Calculated properties

[PBEsol] powellite (calcium molybdenum oxide), (001) plane strained biaxially by +1%: volume = 12.9 Å³ per atom [measured: unstrained CaMoO4 (I41/a): volume 12.98 Å³/atom (diffraction)]
[PBEsol] MoCuAl2 [#123], (100) plane strained biaxially by -1.2%: volume = 13.7 Å³ per atom
[SevenNet-l3i5 (machine-learned potential)] A15 Nb3Au, (001) plane strained biaxially by -2.4%: volume = 17.7 Å³ per atom [measured: unstrained Nb3Au (Pm-3n): volume 17.66 Å³/atom (diffraction)]
[MACE-MPA-0 (machine-learned potential)] LiTi2PbO6 [C2/c]: volume = 14.1 Å³ per atom
[MACE-MPA-0 (machine-learned potential)] Y3AuIn5 [#189]: volume = 25.1 Å³ per atom
[HSE06] Ni3Ag6InSb [#8], -0.5% [010] uniaxial strain: volume = 16.3 Å³ per atom
[LDA] Ba2CuF6 [I4/mmm] (remark: doubtful): volume = 13.6 Å³ per atom [measured: Ba2CuF6 (Cmce): volume 15.09 Å³/atom (diffraction)]
[r2SCAN] Ga4Al3P2As5 [#44], under an applied pressure of 2 GPa: volume = 21.5 Å³ per atom
[EAM (force field)] Ni3Pt4Cu [#123]: volume = 12.7 Å³ per atom
[rev-vdW-DF2] Hf2TiSe6 [C2/m], +1% uniaxial strain along [010]: volume = 23.9 Å³ per atom
[optB88-vdW] Rb2Sn2O3 [#166]: volume = 24.1 Å³ per atom [measured: volume 23.07 Å³/atom (diffraction)]
[PBEsol] NaCa4Ta3O12 [#229]: volume = 12.8 Å³ per atom
[CHGNet 0.3.0 (machine-learned potential)] scheelite-type yttrium vanadate: volume = 12.3 Å³ per atom [measured: YVO4 (I41/amd): volume 13.28 Å³/atom (diffraction)]
[rev-vdW-DF2] Nb2ZrSe4Te2 [P-3m1]: volume = 24.4 Å³ per atom
[PBEsol] PbSn2ZnTe4 [#25], under an applied pressure of 1 GPa: volume = 29.1 Å³ per atom
[r2SCAN] La2IrIn8 [#123], -1% [110] uniaxial strain: volume = 25.2 Å³ per atom [measured: unstrained La2IrIn8 (P4/mmm): volume 24.79 Å³/atom (293 K, diffraction)]
[PBEsol] stannite Cu2HgSnSe4 [#121], (001) plane strained biaxially by -1.2%: volume = 24.1 Å³ per atom [measured: unstrained Cu2HgSnSe4 (I-42m): volume 24.25 Å³/atom (diffraction)]
[HSE06+D3] AgNCO [#11]: volume = 16.0 Å³ per atom [measured: volume 14.89 Å³/atom (diffraction)]
[optB86b-vdW] TiAl8 [#139]: volume = 16.3 Å³ per atom
[PBEsol] Mg2Cd5STe6 [Cm], -2% uniaxial strain along [010]: volume = 31.9 Å³ per atom
[HSE06] MgCd3S3Se [Pmmm], +1.5% biaxial strain in the (100) plane: volume = 20.8 Å³ per atom
[PBEsol] CrBiS2 [#12] (remark: doubtful: it relaxed to a cell whose proportions differ from the given one's by over 8%): volume = 21.0 Å³ per atom
[r2SCAN] SrMg2F6 [#12]: volume = 14.0 Å³ per atom
[PBEsol] CuZnHgBSe4 [#82], +0.5% [100] uniaxial strain: volume = 20.6 Å³ per atom
[r2SCAN] CrNi6Sn [#123], +1% [001] uniaxial strain: volume = 11.8 Å³ per atom
[HSE06+D3] C12H18Cd2Cl4N6Te2 [#2]: volume = 13.1 Å³ per atom
[r2SCAN+D3(BJ)] WV2S4Se2 [#156]: volume = 19.0 Å³ per atom
[LDA] Hf2FeMg [#123]: volume = 18.0 Å³ per atom
[PBEsol] MgTcF6 [#148], under an applied pressure of 20 GPa (remark: doubtful: two programs disagree under PBEsol): volume = 9.7 Å³ per atom
[PET-OMat-S (machine-learned potential)] InB3P3As [#8], (001) plane strained biaxially by -1%: volume = 15.4 Å³ per atom
[r2SCAN] Sr2PdGa3 [#69]: volume = 25.3 Å³ per atom
[LDA] CoPtNi6 [#187]: volume = 10.8 Å³ per atom